* Ba₄PBiS in I4mm: MACE-MPA-0 (machine-learned potential) cell volume per atom 41.8 A^3/atom
* Cu₇Pd₂ in P-31m: PET-OMat-S (machine-learned potential) cell volume per atom 12.7 A^3/atom
* Co₃PdPtNi₃ in Fmmm: MACE-MPA-0 (machine-learned potential) cell volume per atom 12.3 A^3/atom
* ZrTiGe₂O₈ in I-4: rigid-ion Morse (force field) cell volume per atom 10.7 A^3/atom
* Sn₇S₅Se₂ in C2/m: DFT (r2SCAN) cell volume per atom 25.3 A^3/atom
* ordered AgCl₀.₅I₀.₅ in P3m1, +1.5% axial strain in the [11-20] direction: DFT-PBEsol cell volume per atom 29.5 A^3/atom
* Au₂HgSiS₃Se in Cm: DFT (r2SCAN) cell volume per atom 23.9 A^3/atom
* HfTaNb2S8 in C2/m, +3% biaxial strain in the (100) plane: r2SCAN+D3(BJ) cell volume per atom 20.9 A^3/atom
* HgCN₂ in P2₁/c, pressure: 2 GPa: rev-vdW-DF2 cell volume per atom 14.7 A^3/atom [experimental value: HgCN2 (P21/c) at ambient pressure: volume 15.25 Å³/atom (diffraction)]
* C₃₂H₁₆O₆ in P2₁/c, pressure: 1 GPa: HSE06+D3(BJ) cell volume per atom 9.5 A^3/atom [experimental value: C32H16O6 (P21/c) at ambient pressure: volume 10.56 Å³/atom (diffraction)]
* Sr₂MgPd₄Sb₃ in P-4m2: DFT-PBEsol cell volume per atom 22.3 A^3/atom
* Sc₃In₃TiSe₈ in R-3m: DFT (r2SCAN) cell volume per atom 26.0 A^3/atom
* PdZrF6 in R-3, at 6 GPa: DFT-PBEsol cell volume per atom 12.7 A^3/atom
* LaHI2 in P63/mmc: PET-OMat-S+D3(BJ) (machine-learned potential) cell volume per atom 28.9 A^3/atom
* NbAs in Cmcm: SevenNet-0 (machine-learned potential) cell volume per atom 17.6 A^3/atom [experimental value: NbAs (I41md): volume 17.39 Å³/atom (diffraction)]
* Ca3SiO5 in I4/mcm: DFT-PBEsol cell volume per atom 12.1 A^3/atom [experimental value: Ca3SiO5 (Cm): volume 13.36 Å³/atom (diffraction)]
* AtBr₂F in Cmc2₁: r2SCAN+D3(BJ) cell volume per atom 29.1 A^3/atom
* Mn₄GeC₂As in P-6m2: DFT-PBEsol cell volume per atom 10.8 A^3/atom
* V₂WN₃ in P3, under biaxial strain of +2% in the (0001) plane: CHGNet 0.3.0 (machine-learned potential) cell volume per atom 10.1 A^3/atom
* TaW3Cu2 in Cmmm, -1.5% uniaxial strain along [010]: DFT-PBEsol cell volume per atom 14.6 A^3/atom
* Zr₂TaC₂ in C2/c: DFT-PBEsol cell volume per atom 14.4 A^3/atom
* PbCuAsS₄ in I-4, I-4 configuration, 33% heteroatomic pairs: SevenNet-0 (machine-learned potential) cell volume per atom 24.1 A^3/atom
* MgHgCdS₃ in P3m1: DFT-PBEsol cell volume per atom 24.3 A^3/atom
* AgBiSb₂Te₄ in Cmmm: DFT-PBEsol cell volume per atom 29.1 A^3/atom
* SnTi₂S₂Se₄ in P3m1: r2SCAN+rVV10 cell volume per atom 22.6 A^3/atom
* SnPbSi₄CGe₅ in R3, under biaxial strain of +0.8% in the (0001) plane: DFT-PBEsol cell volume per atom 21.5 A^3/atom
* Sr₂SnO₄ in P2₁/c, -0.8% axial strain in the [010] direction: DFT (r2SCAN) cell volume per atom 16.5 A^3/atom
* Mn₂NiPdAl₄ in Pmmm: MACE-MPA-0 (machine-learned potential) cell volume per atom 13.1 A^3/atom
* Pt2Pd5 in C2/m, +2% biaxial strain in the (001) plane: DFT (r2SCAN) cell volume per atom 15.2 A^3/atom
* A15 V₃Si in Pm-3n, +0.75% axial strain in the [111] direction: PET-OMAD-S (machine-learned potential) cell volume per atom 12.6 A^3/atom [experimental value: unstrained V3Si (Pm-3n): volume 13.30 Å³/atom (diffraction)]
* Sr2Ca2SiGe in Imma, -3% biaxial strain in the (001) plane: hybrid DFT (HSE06) cell volume per atom 30.6 A^3/atom
* Hf3Zr3GeSi2 in P-62m, +1.5% biaxial strain in the (11-20) plane: DFT-PBEsol cell volume per atom 19.4 A^3/atom